DFT results

1. Sn$_{4}$As$_{3}$ (R-3m, no. 166): DFT (PBEsol) resistivity at 300 K 17.2 μΩ cm [experiment: resistivity = 34 μΩ cm (single crystal, in the basal plane, 300 K, four-probe)]
2. Cs$_{3}$As$_{5}$O$_{9}$ (P31m, no. 157): HSE06 hybrid DFT computed band gap 4.43 eV
3. K2NiF6 (Fm-3m): r2SCAN+rVV10 lowest optical vibration at Γ 98 cm⁻¹, highest vibration at Γ, with the longitudinal shift 691 cm⁻¹
4. GaMoO$_{4}$ (C2/m, no. 12): r2SCAN, of the electrons alone, at long wavelengths birefringence 0.673, refractive index 2.586
5. Ca$_{3}$PdO$_{4}$ (C2/m, no. 12): r2SCAN meta-GGA energy of formation -2.50 eV per atom
6. SrTl$_{3}$ (P6$_{3}$/mmc, no. 194): r2SCAN, for the best-conducting or the mean polarisation energy of the lowest plasmon for the best-conducting or the mean polarisation 9.55 eV
7. Be$_{4}$AlC$_{3}$ (R-3m, no. 166): time-dependent LDA main peak of electron energy loss by TDDFT 22.2 eV
8. Ca$_{3}$Ni$_{2}$Se$_{2}$ (R-3m, no. 166): r2SCAN meta-GGA energy of formation -1.27 eV per atom
9. WReC (P63mc): r2SCAN meta-GGA net moment 0.00 μB per atom
10. paratellurite (TeO$_{2}$): HSE06 hybrid DFT computed band gap 4.18 eV [experiment: optical gap = 3.75 eV (α)]
11. Re3Ge3As4 (Im-3m): r2SCAN meta-GGA volume 16.9 Å³ per atom
12. Ti6C3O4 (C2/m): r2SCAN+rVV10 highest plasma frequency of any direction 5.00 eV, difference between the highest and the lowest plasma frequency 3.80 eV
13. ordered Ta$_{0.5}$Nb$_{0.5}$SeCl (P3m1, no. 156): HSE06 hybrid DFT computed least direct gap 1.88 eV
14. FeNiAs (P-62m, no. 189): r2SCAN meta-GGA density 8.14 g/cm³, states at Fermi level 0.38 per eV per atom
15. K$_{2}$CaH$_{4}$ (I4/mmm, no. 139): DD-r2SCANH computed band gap 6.37 eV
16. Cs$_{2}$PtAu (P-3m1, no. 164): r2SCAN+rVV10, from the optical spectrum plasma energy of the free electrons 3.59 eV
17. K$_{3}$I$_{2}$ (P-3m1, no. 164): DFT (PBE) net moment 0.00 μB per atom
18. LiBiTe$_{2}$ (R-3m, no. 166): r2SCAN meta-GGA density 6.53 g/cm³, energy above competing phases 14 meV/atom, cohesive energy 2.70 eV/atom
19. ScCdAsSe (P3m1): r2SCAN meta-GGA electron mass in the lightest direction 0.61 mₑ, electron mass in the heaviest direction 0.88 mₑ, density-of-states mass of the electrons 2.16 mₑ, electrons' distance to the next band at their edge 1.35 eV, electrons' least distance to the next band, among the states near their edge 1.07 eV, distance from the electrons' edge to the other spin's 0.00 eV
20. CsCuZrCl$_{6}$ (R3m, no. 160): r2SCAN+rVV10 volume 29.8 Å³ per atom
21. Zr$_{3}$Ti$_{3}$RuBi$_{2}$ (P-62m, no. 189): r2SCAN meta-GGA net moment 0.00 μB per atom
22. CrB-type YGe: r2SCAN meta-GGA lowest plasma frequency of any direction 2.02 eV, highest plasma frequency of any direction 5.71 eV, root-mean-square Fermi velocity 5.50 10⁵ m/s, resistivity times mean free path 18.4 10⁻¹⁶ Ω m², resistivity times mean free path, along the best axis 8.3 10⁻¹⁶ Ω m², resistivity times mean free path, along the worst axis 69.8 10⁻¹⁶ Ω m²
23. delta′-NbN (P63/mmc): r2SCAN meta-GGA resistivity at 300 K 17.8 μΩ cm [experiment: NbN (phase not stated): resistivity = 58 μΩ cm]
24. Th$_{2}$CH$_{3}$ (P-3m1, no. 164): r2SCAN meta-GGA phonon-limited resistivity at 300 K along the best direction in r2SCAN 49.33 μΩ cm, ratio of the highest to the lowest resistivity by direction in r2SCAN 1.42, phonon-limited resistivity at 77 K by Ziman's formula in r2SCAN 7.94 μΩ cm, rise of the phonon-limited resistivity with temperature at 300 K in r2SCAN 0.413 % per K, Drude lifetime of the electrons at 300 K in r2SCAN 4.3 fs, plasma energy in r2SCAN 4.30 eV
25. Li$_{2}$CaTa$_{2}$O$_{7}$ (I4/mmm, no. 139): HSE06 hybrid DFT computed least direct gap 4.22 eV, density 6.24 g/cm³, energy above competing phases 27 meV/atom
26. RbMgSbCl6 (F-43m): r2SCAN+rVV10 quadrupole coupling of ¹²¹Sb 0.00 mm/s
27. LiBiO$_{3}$ (R3c, no. 161): rev-vdW-DF2 net moment 0.00 μB per atom
28. Mg2AgZn3 (P63/mmc): r2SCAN, from the optical spectrum plasma energy of the free electrons 6.50 eV
29. CrTh$_{2}$TiN$_{6}$ (R3, no. 146): r2SCAN, of the electrons alone, at long wavelengths refractive index 3.990, birefringence 0.489
30. Ba$_{2}$BiVO$_{6}$ (R-3, no. 148): r2SCAN+rVV10 volume 14.6 Å³ per atom
31. KBa$_{6}$Rh$_{2}$As (P-3m1, no. 164): r2SCAN meta-GGA volume 49.5 Å³ per atom
32. Mg4Rh2H11 (P4mm): linear response in PBEsol electron-phonon coupling λ 0.60